DFT results

When molybdenum trichloride (MoCl$_3$) (R$\bar{3}$c, #167) is calculated with DFT (PBEsol) (remark: not the ground state; doubtful: two programs disagree under PBEsol), the theoretical band gap is 0.23 eV.
We ran HSE06 hybrid DFT on HgPb$_3$STe$_3$ (R3m, #160) and found that its theoretical band gap is 0.49 eV.
We ran HSE06 hybrid DFT on TiAg3S4 (P-43m) and found that its theoretical band gap is 0.00 eV.
We ran HSE06 hybrid DFT on beta-beryllium nitride and found that its theoretical band gap is 4.66 eV. In experiments on Be3N2 (Ia-3), the band gap is 3.8 eV (film, ellipsometry).
When In$_2$AlCo$_5$ (I4/mmm, #139) is calculated with HSE06 hybrid DFT, the theoretical band gap is 0.00 eV.
We ran CAM-B3LYP on Mg2SiO4 (Fd-3m) (+3% biaxial strain in the (110) plane) and found that its theoretical band gap is 9.67 eV. Experiment gives unstrained Mg2SiO4 (forsterite, Pnma) a band gap of 8.8 eV.
We ran optB86b-vdW on Cd$_5$SSe$_3$Te (R3m, #160) (at p = 4 GPa) and found that its theoretical band gap is 0.00 eV.
We ran MGGAC on Ru$_2$W$_3$Ta (Cmmm, #65) and found that its theoretical band gap is 0.00 eV.
We ran r2SCAN meta-GGA on Pb$_3$HgS$_2$Se$_2$ (Pmm2, #25) (remark: doubtful: the gap is so narrow that the bands may be crossed or inverted) and found that its theoretical band gap is 0.04 eV.
We ran HISS on AgAcOSe (P4/nmm, #129) (under biaxial strain of +1.5% in the (110) plane) and found that its theoretical band gap is 2.34 eV.
We ran M05 on Cd$_3$Se$_2$Te (Pmm2, #25) and found that its theoretical band gap is 2.39 eV.
When SnCdPb$_3$S$_5$ (R3m, #160) is calculated with DFT (PBEsol), the theoretical band gap is 0.21 eV.
We ran DFT-LDA on Al$_2$GaAs$_3$ (C222$_1$, #20) and found that its theoretical band gap is 1.22 eV.
When LaRuBN (P4/nmm) is calculated with r2SCAN+SOC, the theoretical band gap is 0.00 eV.
When Zn$_3$MgSe$_2$Te$_2$ (P3m1, #156) (in the CdZn$_3$Se$_2$Te$_2$ lattice) is calculated with M06-SX, the theoretical band gap is 1.49 eV.
When GaIn$_2$Y$_6$P$_3$ (C2/m, #12) (under biaxial strain of +0.5% in the (010) plane) is calculated with HSE06 hybrid DFT, the theoretical band gap is 0.00 eV.
We ran r2SCAN meta-GGA on MgGa2SiSb4 (I-42m) and found that its theoretical band gap is 0.57 eV.
When Cd₄SSeTe₂ (P4̄2m, no. 111) (+6.75% shear deformation between [001] and [100]) is calculated with HSE06 hybrid DFT, the theoretical band gap is 1.21 eV.
We ran GW (G₀W₀@PBEsol) on Al$_5$InP$_4$As$_2$ (P3m1, #156) and found that its theoretical band gap is 1.16 eV.
We ran LC-ωPBE on HfCu$_2$MgTe$_4$ (I$\bar{4}$2m, #121) (under biaxial strain of -2% in the (001) plane) and found that its theoretical band gap is 6.14 eV.
When In$_4$BSb$_5$ (Imm2, #44) is calculated with HSE03, the theoretical band gap is 0.00 eV.
When GaAl5P5As (Cm) (at 1 GPa) is calculated with TASK, the theoretical band gap is 2.36 eV.
When Mg$_3$BaC$_4$N$_8$ (R$\bar{3}$m, #166) is calculated with GW (G₀W₀@r2SCAN), the theoretical band gap is 4.97 eV.
When ordered InAs$_{0.4}$Sb$_{0.6}$ (R$\bar{3}$m, #166) is calculated with HSE12, the theoretical band gap is 0.00 eV. Experiment gives InAs0.4Sb0.6 (alloy, F-43m) an optical gap of 0.1 eV (298 K, approximate composition of gap minimum; may be raised by Moss-Burstein shift, optical absorption).
When Sc6Lu2InS3 (C2/m) is calculated with DFT-LDA, the theoretical band gap is 0.00 eV.
When In2Al4AsSb5 (P3m1) is calculated with mBEEF, the theoretical band gap is 0.25 eV.
When InGeAsS (P3m1, #156) is calculated with LDA (VWN), the theoretical band gap is 0.54 eV.
When beta-tellurium trioxide (under biaxial strain of -3% in the (0001) plane) is calculated with TM, the theoretical band gap is 1.57 eV. As measured, unstrained TeO3 (VF3-type rhombohedral (phase I, beta-TeO3), R-3c) has a band gap of 3.25 eV (powder).
When ordered Mg$_{0.75}$Cd$_{1.25}$C (P$\bar{4}$3m, #215) is calculated with TASK, the theoretical band gap is 0.00 eV.
When Pb$_2$Cs$_2$STe$_2$ (C2/m, #12) is calculated with HSE06 hybrid DFT, the theoretical band gap is 1.35 eV.
We ran TASK on MgK$_2$H$_3$F (Immm, #71) (under biaxial strain of -1% in the (001) plane) and found that its theoretical band gap is 6.33 eV.
When GaIn$_3$P$_3$As (R3m, #160) is calculated with HSE06 hybrid DFT, the theoretical band gap is 0.84 eV.